First-principles data

| compound | symmetry | case | experimental value | functional | remark | result |
|---|---|---|---|---|---|---|
| cubic LaYAg₂ | Fm-3m | (110) slab, 7.8 Å thick film | - | r2SCAN meta-GGA | - | mean distance to the nearest neighbour 3.105 Å; distance between the film's outermost nuclei 5.489 Å; shortest distance between two atoms 3.030 Å |
| orthorhombic CaYNi₄Si₄ | Cmmm | - | - | HLE17 | - | density of states within about 0.4 eV of the Fermi level 0.565 states/eV per atom |
| tetragonal CaRh₂GaSi | I4mm | - | - | r2SCAN meta-GGA | - | calculated band gap 0.00 eV |
| tetragonal SrMg₄ | I4/m | (110) slab, 15.2 Å thick film | - | rev-vdW-DF2 | doubtful: it includes the strain energy of another functional's geometry | surface energy 0.63 J/m2 |
| orthorhombic CsAgSe₄ | P2₁2₁2₁ | (010) slab, 8.9 Å thick film | bulk CsAgSe4 (P212121): band gap 1.63 eV (optical diffuse reflectance) | HSE06 hybrid DFT | doubtful: the cell's symmetry or starting geometry may have kept it from a lower structure | calculated smallest direct gap 1.010 eV |
| orthorhombic FeCo₂Al₈ | Immm | - | - | MACE-MPA-0 (machine-learned potential) | not the ground state | shear modulus (Hill average) 63.72 GPa; Young's modulus (Hill average) 163.7 GPa; Poisson's ratio (Hill average) 0.285; longitudinal speed of sound in a polycrystal 6.935 km/s; transverse speed of sound in a polycrystal 3.804 km/s; elastic Debye temperature 532.2 K |
| tetragonal MoCoNi₂Si₅ | I-4m2 | neutral Mo_{Co} defect, 45-atom supercell | - | HSE03 | - | density of states within about 0.4 eV of the Fermi level 0.293 states/eV per atom |
| monoclinic Cu₂GeO₃ | Cc | (010) slab, 15.9 Å thick film | - | vdW-DF2 | doubtful: it includes the strain energy of another functional's geometry | surface energy 0.78 J/m2 |
| Ti3Pt2Ga | P4/mmm | Ge substituting for Ga, 1 in 4 | - | r2SCAN meta-GGA | - | lattice constant a 2.807 Å; lattice constant c 11.65 Å; mean distance from the doped site to its 12 nearest neighbours 2.796 Å; change in volume per atom -0.097 % |
| RhPt2Al3 | P4/mmm | (110) surface, 10.3 Å film | - | optB86b-vdW | - | density of states within about 0.2 eV of the Fermi level 0.309 states/eV per atom |
| Sc3Zr3FeBi2 | P-62m | - | - | DFT (PBEsol) | - | density of states within about 0.4 eV of the Fermi level 1.164 states/eV per atom |
| pyrite-type GeN₂ | - | - | - | DFT-LDA | - | calculated smallest direct gap 3.090 eV |